Calculated properties

| formula | symmetry | system | expt. | method | volume [Å3/atom] |
|---|---|---|---|---|---|
| FeRuCo₃Ni₃ | Pmm2, #25 | superlattice, 2/2 stacking | - | PBE | 11.4 |
| ZrTiN2 | P4/nmm | 4 + 4 superlattice | - | MACE-MPA-0 (machine-learned potential) | 11.1 |
| herzenbergite (tin(II) sulfide) | - | - | volume 24.19 Å³/atom (diffraction) | rev-vdW-DF2 | 24.6 |
| RbKNb2O6 | Pma2 | 2 + 2 superlattice | - | MACE-MPA-0 (machine-learned potential) | 16.7 |
| NbWSe₂S₂ | P6̄m2, #187 | superlattice, 2/2 stacking | - | PBE+D3(BJ) | 19.1 |
| CsNaAu₂ | P4/mmm, #123 | - | - | PBE | 30.9 |
| LaCoNiGe₂ | P4/mmm, #123 | superlattice, 2/2 stacking | - | PET-OMat-S (machine-learned potential) | 17.4 |
| NaBiTeSe | P3m1, #156 | superlattice, 2/2 stacking | - | PET-MAD-S 1.6+D3(BJ) (machine-learned potential) | 36.8 |